At the PBE level, Eu2Ir3PtSi4 in P-4m2, #115 shows a bulk modulus of 137 GPa.
According to r2SCAN, RuB2 (ruthenium diboride) in Pmmn, #59 has a bulk modulus of 298 GPa. Measurements on it find a bulk modulus of 281 GPa (X-ray diffraction under pressure).